{"formula": "CsKCd2AsP", "sg": "C2/m", "xc": "r²SCAN+D3(BJ)-ATM", "calculated bandgap energy [eV]": 0.51}
{"formula": "B3Sb2P", "sg": "Cmc21", "xc": "r²SCAN-L", "calculated bandgap energy [eV]": 1.10}
{"formula": "InRh3Mg2", "sg": "Cmmm", "case": "-1.5% uniaxial strain along [100]", "xc": "HSE06", "calculated bandgap energy [eV]": 0.00}
{"formula": "ZrSrSi2O7", "sg": "C2", "xc": "HSEsol", "calculated bandgap energy [eV]": 6.41}
{"formula": "Ge2Si", "sg": "I-4m2", "case": "+4.5% shear strain between [001] and [110]", "xc": "B1WC", "calculated bandgap energy [eV]": 0.81}
{"formula": "Cd3ZnSe4", "sg": "R3m", "case": "on the lattice of Cd3ZnS4", "xc": "PBE0+SOC", "calculated bandgap energy [eV]": 2.37}
{"formula": "InGaSSe", "sg": "R3m", "case": "-3% biaxial strain in the (0001) plane, other dimensions held", "xc": "r²SCAN+D3(BJ)", "calculated bandgap energy [eV]": 1.51}
{"formula": "CdLa2O2", "sg": "I4/mmm", "xc": "HSE06", "calculated bandgap energy [eV]": 0.00}
{"formula": "Al3InAsSb3", "sg": "Cm", "case": "+3% biaxial strain in the (001) plane", "xc": "HSE06", "calculated bandgap energy [eV]": 0.75}
{"formula": "h-boron nitride", "sg": "P63/mmc", "experiment": "band gap 6.4 eV (hexagonal, approximate)", "xc": "GW (G₀W₀@HSE06)", "calculated bandgap energy [eV]": 6.41}
{"formula": "ZnCoSi", "sg": "P21/m", "xc": "HISS", "calculated bandgap energy [eV]": 0.00}
{"formula": "Zn2SrN2", "sg": "P-3m1", "experiment": "band gap 1.6 eV (powder)", "xc": "r²SCAN+rVV10", "calculated bandgap energy [eV]": 0.95}